DFT results

r2SCAN run on Be2BaO3 [Fddd], non-spin-polarized finished: atomic volume = 13.4 Å³ per atom
r2SCAN run on AlCuBa [P2_13] finished: atomic volume = 26.6 Å³ per atom
r2SCAN run on monoclinic CoSb2 [P2_1/c] finished: atomic volume = 20.1 Å³ per atom
r²SCAN+rVV10 run on OsC2O2IBr [Cc] finished: atomic volume = 20.6 Å³ per atom
HSE06 run on MgLiNaSiTe4 [P2_1/c] finished: atomic volume = 33.0 Å³ per atom
r²SCAN+rVV10 run on Na7HgIn9Se18 [P312] finished: atomic volume = 24.0 Å³ per atom
r2SCAN run on Mg10GdLiSe12 [P3m1] finished: atomic volume = 21.0 Å³ per atom
r2SCAN run on SnSr3SeS3 [Pmn2_1] finished: atomic volume = 27.7 Å³ per atom
r²SCAN+rVV10 run on Cd3Hg7AgGdTe4Se8 [P1] finished: atomic volume = 31.0 Å³ per atom
r2SCAN run on PbSi31 [I-43m] finished: atomic volume = 20.6 Å³ per atom
r2SCAN run on AlGa3Ir4 [Im-3m] finished: atomic volume = 13.7 Å³ per atom
r²SCAN+rVV10 run on Yb5Te4S [R-3m] finished: atomic volume = 28.2 Å³ per atom
r2SCAN run on layered CoLiO2 [R-3m] finished: atomic volume = 7.9 Å³ per atom; vs lab value: volume 8.06 Å³/atom (diffraction)
r2SCAN run on Sr6GeAsN2 [Pmn21] finished: atomic volume = 26.7 Å³ per atom
r²SCAN+rVV10 run on Na2Ba4C12H7 [P-6m2] finished: atomic volume = 13.8 Å³ per atom
r2SCAN run on HfOS [P4/nmm] finished: atomic volume = 13.5 Å³ per atom
r²SCANh run on TiHf15Mg16N32 [P-4m2] finished: atomic volume = 11.0 Å³ per atom
r²SCAN+rVV10 run on Mo3W3Ga2Te6 [P-6] finished: atomic volume = 24.2 Å³ per atom
r2SCAN run on Zn5Cu7Ni14RbTe2 [P4mm] finished: atomic volume = 13.5 Å³ per atom
r2SCAN run on Ti2ZrCa3N6 [Pmmn] finished: atomic volume = 14.2 Å³ per atom
r²SCANh run on Sn15InMg15BP32 [P1] finished: atomic volume = 24.3 Å³ per atom
r2SCAN run on Al2Ag3C [P6_3/mmc] finished: atomic volume = 14.7 Å³ per atom
r2SCAN run on Sr3Al2O9B2 [P-3m1] finished: atomic volume = 11.0 Å³ per atom
r²SCAN+rVV10 run on LaLiC [P4/mmm] finished: atomic volume = 20.1 Å³ per atom